Calculated properties

Measurements on BP (F-43m) find a volume of 11.68 Å³/atom (diffraction). At the PBEsol level, rock-salt boron phosphide shows a volume of 10 Å³/atom.
According to HSE06, LiBeP (P4/nmm) ((001) biaxial strain, ε = +1.5%) has a calculated smallest direct gap of 2.301 eV.
According to LDA, MgIn3 (P4/mmm) (Cmmm starting structure) has a calculated band gap of 0.0 eV.
According to PBE, In2Ga3Al3N8 (Cm) has a shortest distance from In to its first shell of neighbours of 2.102 Å and a longest distance from In to its first shell of neighbours of 2.155 Å.
According to WC, In2NiSn (P3m1) (at 8 GPa) has a calculated band gap of 0.0 eV.
According to PBE, BaAuTeF (P4/nmm) has a volume of 25 Å³/atom.
According to PBEsol, Ga3P2As (P3m1) (+2.25% uniaxial strain along [0001], other dimensions held) has an energy relative to the unstrained cell of 5.191 meV/atom and a uniaxial stress, positive in tension of 3.477 GPa.
At the PBE level, LiInTe2 (P3m1) (remark: doubtful) shows a shear modulus (Hill average) of 8.63 GPa, a Young's modulus (Hill average) of 22.99 GPa, an elastic constant C11 of 41.08 GPa, an elastic constant C12 of 24.99 GPa, an elastic constant C13 of 11.25 GPa and an elastic constant C33 of 33.91 GPa.